Calculated properties

formula, space group, system, functional, K_0 [GPa], expt.
Sc2BiS, R-3m, -, DFT-HSE06, 82, -
CaPd3Si2, "P6/mmm, no. 191", -, DFT-r2SCAN, 131, -
NbCu2, "I4/mmm, no. 139", same cell size and shape as MoCu2, SG4, 221, -
LiHF2, "R-3m, no. 166", -, N12, 55, -
TiNiCo2, "P4/mmm, no. 123", same cell size and shape as TiRhCo2, SevenNet-l3i5 (machine-learned potential), 130, -
LaAu2Si2, "P4/nmm, no. 129", -, PET-OMat-S (machine-learned potential), 104, -
BeCu3S4, P-43m, -, DFT-HSE06, 87, -
CaBeSbH, P3m1, -, DFT-PBEsol, 56, -
Nb3WO6, "R3, no. 146", -, PET-OMAD-S (machine-learned potential), 248, -
Ca4SbS2Cl, I4/mmm, on the lattice of Ca4AsS2Cl, DFT-HSE06, 59, -
La3AuN3, "P4/mmm, no. 123", -, DFT-HSE06, 128, -
Mn3Ge, "Pm-3n, no. 223", same cell size and shape as Mo3Ge, DFT-r2SCAN, 82, "unstrained Mn3Ge (hexagonal kagome, antiferromagnetic, P63/mmc): bulk modulus = 65.9 GPa (single crystal, 300 K, resonant ultrasound spectroscopy)"
alpha-YSF, -, -, PET-OMAD-S+D3(BJ) (machine-learned potential), 118, -
SrSbAsO6, P-31c, -, DFT-PBEsol, 109, -
V3Pb, "Cmcm, no. 63", -, PET-OMAD-S (machine-learned potential), 124, -
Ba3SiN3, "R-3, no. 148", -, MACE-MPA-0+D3(BJ) (machine-learned potential), 53, -
NbCuAl, Imma, on the lattice of ZrCuAl, DFT-PBEsol, 105, -
LaRuPb, P4/nmm, -, PET-MAD-S 1.6 (machine-learned potential), 63, -
MgCdCu3Al, "P6_3mc, no. 186", -, PET-OMAD-S (machine-learned potential), 98, -
Co2NiIn2, "R3m, no. 160", -, DFT-PBEsol, 130, -
ordered In0.5Ga0.25Al0.25As, "P3m1, no. 156", same cell size and shape as In2GaAlP4, PET-OMAD-S (machine-learned potential), 96, -
CsRb3S2, P-4m2, -, DFT-PBEsol, 17, -
IrI3, C2/m, -, r2SCAN+rVV10, 24, -
NaLuSe2, "R-3m, no. 166", same cell size and shape as NaGdSe2, DFT-PBEsol, 33, -